Calculated properties

We ran HSEsol on VPdS2 in P-6m2 and found that its calculated E_g is 0.00 eV. When the (110) surface of MnPd3Al4 in P4/mmm (8.4 Å film) is calculated with HSE12, the calculated E_g is 0.00 eV. When a (100)-oriented surface of AlPd2ScSr in I-4m2 (film 4.3 angstroms in thickness) is calculated with r²SCAN+D3(BJ)-ATM, the calculated E_g is 0.00 eV. We ran DFT (LDA) on ZnAgSc4 in P4/mmm and found that its calculated E_g is 0.00 eV. We ran HISS on the (010) surface of BaMgO2 in Pnma (6.9 Å film) (remark: doubtful: the cells may differ in a second way, such as a distortion that only some of them made, so their differences needn't come from the stated change) and found that its calculated E_g is 3.86 eV. We ran HISS on V6PdPtSi4 in Pm and found that its calculated E_g is 0.00 eV. When LaRbSe2 in R-3m is calculated with WC, the calculated E_g is 2.21 eV. We ran hybrid DFT (HSE06) on a (001)-oriented surface of VLaO4 in I4_1/a (film 11.9 angstroms in thickness) and found that its calculated E_g is 4.63 eV. As measured, bulk VLaO4 (monoclinic monazite, P21/c) has a band gap of 3.4 eV (powder, 300 K, diffuse reflectance). When a (001)-oriented surface of Sn4Au2Ni in C2/m (film 5.8 angstroms in thickness) is calculated with hybrid DFT (HSE06), the calculated E_g is 0.00 eV. When a (100)-oriented surface of Ruddlesden–Popper TiPrNaO4 (film 7.4 angstroms in thickness) is calculated with DFT (r2SCAN), the calculated E_g is 1.04 eV. When Li4CaSb2 in R-3m is calculated with hybrid DFT (HSE06), the calculated E_g is 1.21 eV. We ran HISS+SOC on the (110) surface of HfZrRuRh in F-43m (4.6 Å film) and found that its calculated E_g is 0.00 eV.